Calculations on orthorhombic MgAg7Ga2Sn2 (space group No. 65) with r2SCAN yield a formation enthalpy of 0.0 eV per atom. Calculations on tetragonal YSc2ZrO (space group No. 123) with r2SCAN yield a formation enthalpy of -1.2 eV per atom. With r2SCAN, we obtain for Mg14NbGa (space group Amm2) a formation enthalpy of 0.0 eV per atom. With r2SCAN, we obtain for monoclinic KNiScS3 (space group No. 11) a formation enthalpy of -1.5 eV per atom. With r2SCAN+rVV10, we obtain for monoclinic Na4CaGe2Se6 (space group No. 5) a formation enthalpy of -1.2 eV per atom. With r2SCAN, we obtain for tetragonal Zr2Ni2InBi (space group No. 122) a formation enthalpy of -0.6 eV per atom. Calculations on NaCaAlF6·H2O (space group C2/c) with r2SCAN yield a formation enthalpy of -3.1 eV per atom. Calculations on YZnCl5 (space group C2/c) with r2SCAN+rVV10 yield a formation enthalpy of -2.1 eV per atom. Calculations on Ca2AgZn16 (space group R3m) with r2SCAN yield a formation enthalpy of -0.2 eV per atom. Calculations on Zr3NbAl12 (space group P4mm) with r2SCAN yield a formation enthalpy of -0.5 eV per atom. Calculations on tetragonal V2CrCo (space group No. 123) with r2SCAN yield a formation enthalpy of -0.1 eV per atom. With r2SCAN, we obtain for CeAlSi2 (space group P-3m1) a formation enthalpy of -0.5 eV per atom. Calculations on orthorhombic Ag2O (space group No. 63) with r2SCAN yield a formation enthalpy of -0.1 eV per atom. Experimentally, Ag2O (phase not stated) has a formation enthalpy of -0.107 eV/atom (from decomposition to the elements). Calculations on orthorhombic Fe6CoRh5 (space group No. 71) with r2SCAN yield a formation enthalpy of -0.2 eV per atom. Calculations on cubic Ag3As (space group No. 221) with r2SCAN yield a formation enthalpy of 0.1 eV per atom. Calculations on cubic Ni4SnSb12 (space group No. 204) with r2SCAN yield a formation enthalpy of -0.1 eV per atom. Calculations on rhombohedral BaMgRh2 (space group No. 166) with r2SCAN yield a formation enthalpy of -0.3 eV per atom. With r2SCAN+rVV10, we obtain for orthorhombic Ga4HCl6 (space group No. 31) a formation enthalpy of -1.0 eV per atom. With r2SCAN, we obtain for triclinic In3Ga4Sn2 (space group No. 2) a formation enthalpy of 0.1 eV per atom. With r2SCAN, we obtain for KCoZrS3 (space group Cmcm) a formation enthalpy of -1.5 eV per atom. Calculations on tetragonal Y2MgPt4Si3 (space group No. 115) with r2SCAN yield a formation enthalpy of -1.1 eV per atom. With r2SCAN, we obtain for rhombohedral Tl6PoO12 (space group No. 148) a formation enthalpy of -0.8 eV per atom. With r2SCAN, we obtain for tetragonal Tm2MgGe2 (space group No. 127) a formation enthalpy of -0.9 eV per atom. Calculations on tetragonal KBr2F11 (space group No. 140) with r2SCAN yield a formation enthalpy of -1.3 eV per atom. With r2SCAN+rVV10, we obtain for monoclinic AgSnSbTe3 (space group No. 11) a formation enthalpy of -0.1 eV per atom. With r2SCAN+U, we obtain for cubic Mn3Al2Si3O12 (space group No. 230) a formation enthalpy of -2.9 eV per atom. Experimentally, it has a formation enthalpy of -5695 kJ/mol (polycrystal). With r2SCAN, we obtain for tetragonal FeCo2AuN (space group No. 123) a formation enthalpy of 0.0 eV per atom. Calculations on tetragonal BaMg4GeSi2 (space group No. 123) with r2SCAN yield a formation enthalpy of -0.4 eV per atom. With r2SCAN, we obtain for Ti3InB (space group Pm-3m) a formation enthalpy of -0.5 eV per atom. With r2SCAN, we obtain for hexagonal YRu3Si2 (space group No. 191) a formation enthalpy of -0.7 eV per atom. With r2SCAN, we obtain for Hf3Ga3Al (space group Cmcm) a formation enthalpy of -0.6 eV per atom. With r2SCAN, we obtain for monoclinic TlBi(CO3)2 (space group No. 15) a formation enthalpy of -1.4 eV per atom.